Simulation summary

r2SCAN meta-GGA predicts that CaRuB4 [Cmmm, orthorhombic] has a volume per atom of 10.1 Å³/atom.
r2SCAN meta-GGA predicts that LaTiNbO6 [P3] has a volume per atom of 13.5 Å³/atom.
r2SCAN+rVV10 gives potassium lutetium sulfide [R-3m, rhombohedral] a volume per atom of 24.3 Å³/atom. In the lab, it shows a volume of 24.61 Å³/atom (301 K, diffraction).
HSE06 hybrid DFT predicts that Cs2BaO2 [I-42d, tetragonal] has a volume per atom of 27.5 Å³/atom.